DFT results

Ca5MgCd4O10 [C2/m], interstitial H by the study of a defect in DD-RSH-CAM (with r2SCAN+rVV10's lattice and size correction) -> EC − ED of interstitial hydrogen (DD-RSH-CAM) 0.38 eV, defect acceptor level above the VBM (DD-RSH-CAM) 4.58 eV, DD-RSH-CAM depth of the defect's deepest level from the nearer band edge 0.38 eV, formation energy of interstitial H⁺ with the Fermi level at the valence band maximum (DD-RSH-CAM, H2 gas reference) -2.42 eV
LaV15F48 [R-3] by HSE06 -> formation enthalpy -3.42 eV per atom
Ba3PO2N2F [C2/c] by r2SCAN -> bulk modulus B0 74 GPa
Nb8O(101) slab [Fmmm] by r2SCAN -> surface formation energy 2.41 J/m^2
Y3ZnPO3F2 [R-3m], point defect H_i by the study of a defect in DD-RSH-CAM (with r2SCAN's lattice and size correction) -> EC − ED (DD-RSH-CAM) 2.15 eV, defect acceptor level above the VBM (DD-RSH-CAM) 0.53 eV, DD-RSH-CAM depth of the defect's deepest level from the nearer band edge 0.53 eV, formation energy of interstitial H⁺ with the Fermi level at the valence band maximum (DD-RSH-CAM, H2 gas reference) 1.06 eV
ZnGeO3(130) slab [C2/c] by r2SCAN -> surface formation energy 0.81 J/m^2
PdAl2Br8 [C2/m] by r2SCAN+rVV10 -> G-modulus 5 GPa, Young's modulus E 14 GPa
Ba3AlO5 [I4/mcm] by r2SCAN -> crystal density 5.65 g/cc, energy relative to competing phases 55 meV/atom, E_coh 5.50 eV per atom, D(EF) 0.51 per eV per atom
Be3AsN [Pm-3m] by r2SCAN -> formation enthalpy -0.24 eV per atom
Li3InTe3 [Cmc21] by r2SCAN+rVV10 -> crystal density 4.32 g/cc, energy relative to competing phases 58 meV/atom, E_coh 3.02 eV per atom
Nd11As12Se11 [Pm] by r2SCAN+rVV10 -> energy relative to competing phases 37 meV/atom, D(EF) 0.06 per eV per atom
RhVO4 [P21] by r2SCANh -> V/N 10.1 Å3/atom
KH2S3 [P-1] by r2SCAN+rVV10 -> formation enthalpy -0.48 eV per atom
TiPd8 [I4/mmm], (110) surface by r2SCAN -> vacuum work function 4.82 eV
Sc2HfTaRu4 [R-3m] by r2SCAN -> bulk modulus B0 200 GPa
TlZn2RhSe4 [P3m1] by HSE06 -> formation enthalpy -0.70 eV per atom
Tl4TiO4 [I41/a] by r2SCAN+rVV10 -> V/N 22.8 Å3/atom
Cu2MgGeSe4 [I-42m] by r2SCAN+rVV10 -> bulk modulus B0 66 GPa
YCrB4 [Pbam] by HSE06 -> computed bandgap energy 0.00 eV; vs expt.: band gap 0.17 eV
Ca7Cu16ZnO32 [P-4] by r2SCAN+U -> crystal density 5.17 g/cc, energy relative to competing phases 18 meV/atom
Sc6WN8 [R-3m] by r2SCAN -> crystal density 5.10 g/cc, energy relative to competing phases 66 meV/atom, E_coh 6.46 eV per atom
NaReN2F [P4/mmm] by PBEsol -> formation enthalpy -0.60 eV per atom
SrNdScGeO6 [Pc], (112) surface by r2SCAN -> surface formation energy 1.30 J/m^2
Cs2PbC14Bi6 [P-3] by r2SCAN+rVV10 -> computed bandgap energy 0.00 eV
BaLa2Ni6B6C3 [I4/mmm] by r2SCAN -> crystal density 6.71 g/cc, energy relative to competing phases 95 meV/atom, E_coh 5.77 eV per atom, D(EF) 0.36 per eV per atom
Be3ZnGa4As4Te4 [P2221] by r2SCAN -> static relative permittivity εr screening a point charge 11.3
Zn2AlVN4 [Pc], point defect Ag_Zn by the study of a defect (r2SCAN, along one configuration coordinate) -> defect emission linewidth (FWHM) at T = 300 K 0.37 eV, Huang-Rhys factor of the defect 3.8
Mg2Sc3Hf3N8 [C2/m] by r2SCAN -> bulk modulus B0 214 GPa
LiSr4SbS3 [P63/mmc] by r2SCAN+rVV10 -> G-modulus 34 GPa, Young's modulus E 82 GPa
grossular garnet Ca3Al2Si3O12(100) slab by r2SCAN (remark: may be polar) -> surface formation energy 1.83 J/m^2
CsYTe2 [P63/mmc], (0001) surface by HSE06, as a correction to r2SCAN+rVV10 (remark: about 3.2 eV more on a face of like energy) -> ionization energy (HSE06) 1.87 eV, depth of the HSE06 conduction band edge below the vacuum level at the most stable surface -0.13 eV
Na3CuF6 [R-3] by r2SCAN+U -> computed direct band gap 2.56 eV